Computed values

Within BLYP, the MgCdZn3Se5(100) surface (Imm2, No. 44) (4.1 Å film) is found to have a calculated band gap of 2.46 eV.
Experimentally, CdGa2O4 (Fd-3m) has a band gap of 3.5 eV (powder, diffuse reflectance). cadmium gallate spinel was studied in DFT (PBEsol), where its calculated band gap equals 1.70 eV.